SevenNet-0 (machine-learned potential) gives HfNbO4 [Cmmm] a shear modulus (Hill average) of 61.36 GPa, a Young's modulus (Hill average) of 167.5 GPa, an energy relative to the R-3m structure of -75.14 meV/atom, a Poisson's ratio (Hill average) of 0.365, a longitudinal speed of sound in a polycrystal of 6.262 km/s and a transverse speed of sound in a polycrystal of 2.885 km/s.
revPBE predicts that hexagonal WO3 [P6/mmm] has a shear modulus (Hill average) of 111.3 GPa, a Young's modulus (Hill average) of 274.2 GPa, an energy relative to the P4/ncc structure of 30.71 meV/atom, a Poisson's ratio (Hill average) of 0.232 and a longitudinal speed of sound in a polycrystal of 7.175 km/s.
SevenNet-0 (machine-learned potential) gives B3 BeTe a shear modulus (Hill average) of 16.38 GPa, a Young's modulus (Hill average) of 44.87 GPa, an elastic constant C11 of 73.30 GPa, an elastic constant C12 of 49.38 GPa, an elastic constant C44 of 20.22 GPa and a Poisson's ratio (Hill average) of 0.370. Experimentally, BeTe (F-43m) has a C11 of 89 GPa (film, Raman frequencies of folded acoustic phonons).
PET-OMat-S (machine-learned potential) gives TiNbCo4 [R-3m, no. 166] a shear modulus (Hill average) of 103.0 GPa, a Young's modulus (Hill average) of 262.5 GPa, an elastic constant C11 of 339.7 GPa, an elastic constant C12 of 124.6 GPa, an elastic constant C13 of 116.3 GPa and an elastic constant C33 of 350.0 GPa.
PET-MAD-S 1.6 (machine-learned potential) predicts that TaAl5 [P-3m1, no. 164] has a shear modulus (Hill average) of 28.08 GPa, a Young's modulus (Hill average) of 77.84 GPa, an elastic constant C11 of 176.2 GPa, an elastic constant C12 of 107.0 GPa, an elastic constant C13 of 70.10 GPa and an elastic constant C33 of 181.3 GPa.
SevenNet-l3i5 (machine-learned potential) gives SrSnZr2O6 [Pmm2, no. 25] a shear modulus (Hill average) of 44.34 GPa, a Young's modulus (Hill average) of 116.0 GPa, a Poisson's ratio (Hill average) of 0.308, a longitudinal speed of sound in a polycrystal of 5.470 km/s, a transverse speed of sound in a polycrystal of 2.880 km/s and an elastic Debye temperature of 388.2 K.
MACE-MPA-0 (machine-learned potential) predicts that TlMnF3 [Pm-3m] (remark: not the ground state) has a shear modulus (Hill average) of 26.42 GPa, a Young's modulus (Hill average) of 69.06 GPa, an elastic constant C11 of 95.08 GPa, an elastic constant C12 of 41.94 GPa, an elastic constant C44 of 26.31 GPa and a Poisson's ratio (Hill average) of 0.307.
SevenNet-l3i5 (machine-learned potential) gives Y2PtZn [P4/mmm] a shear modulus (Hill average) of 22.28 GPa, a Young's modulus (Hill average) of 61.32 GPa, an elastic constant C11 of 115.0 GPa, an elastic constant C12 of 71.42 GPa, an elastic constant C13 of 68.43 GPa and an elastic constant C33 of 100.2 GPa.